1. silver manganese oxide AgMnO2 in C2/m, no. 12, +2% biaxial strain parallel to (100): mBEEF (remark: not the ground state) largest spin moment on one atom 3.766 μB
2. rutile vanadium dioxide, uniaxially strained by +2% along [110]: HSE12s largest spin moment on one atom 0.883 μB, energy relative to the unstrained cell 5.947 meV/atom, uniaxial stress, positive in tension 9.684 GPa
3. Mg3VO4 in P2/c, -3.6% biaxial strain in the (100) plane: PBEsol largest spin moment on one atom 1.840 μB, mean in-plane stress, positive in tension -14.22 GPa
4. strontium ruthenium indium oxide Sr2RuInO6 in Fm-3m, no. 225: WC (remark: not the ground state) largest spin moment on one atom 1.468 μB
5. CoSnF6 in R-3: PBEsol largest spin moment on one atom 2.628 μB
6. cerium silver germanide CeAgGe in P63mc, no. 186: rev-vdW-DF2 largest spin moment on one atom 0.864 μB [lab value: ordered moment 1.6 μB (for Ce, neutron powder diffraction)]
7. zirconium vanadium bromide ZrVBr6 in P-31m, no. 162, external pressure of 4.5 GPa: PBEsol+SOC largest spin moment on one atom 2.292 μB, largest orbital moment on one atom, in size 0.002 μB
8. barium copper oxide BaCu3O4 in Cmmm, no. 65, +2% biaxial strain parallel to (010): r2SCAN largest spin moment on one atom 0.567 μB, energy relative to the unstrained cell 6.443 meV/atom, mean in-plane stress, positive in tension 3.353 GPa
9. VSn2S5Se in P3m1, on the lattice of ZrSn2S5Se: HISS largest spin moment on one atom 1.978 μB
10. bismuth chromite in R-3c, no. 167: WC (remark: not the ground state) largest spin moment on one atom 2.640 μB [lab value: BiCrO3 (monoclinic distorted perovskite, C2/c): ordered moment 2.55 μB (powder, for Cr, neutron diffraction)]
11. Sr2IrRuFe2Si4 in C222, no. 21: LDA (remark: doubtful) largest spin moment on one atom 0.000 μB
12. cubic manganese hexafluorozirconate in Fm-3m, no. 225, -1% biaxial strain parallel to (001): PBEsol+U largest spin moment on one atom 4.693 μB
13. magnesium manganese oxide MgMnO3 in R-3, no. 148: PBEsol (remark: not the ground state) largest spin moment on one atom 2.542 μB [lab value: ordered moment 2.527 μB (for Mn, 3 K, powder neutron diffraction)]
14. vanadium titanium tantalum oxide VTiTaO6 in P42nm, no. 102: HSE06 largest spin moment on one atom 1.638 μB
15. sodium osmium fluoride NaOsF6 in R-3m, no. 166: PBEsol+SOC largest spin moment on one atom 2.017 μB, largest orbital moment on one atom, in size 0.144 μB
16. corundum-type vanadium sesquioxide in R-3c, no. 167, -1.2% biaxial strain parallel to (10-10): HSE06 largest spin moment on one atom 1.659 μB, energy relative to the unstrained cell 3.070 meV/atom, mean in-plane stress, positive in tension -4.036 GPa [lab value: unstrained V2O3 (R-3c): ordered moment 1.2 μB (for V)]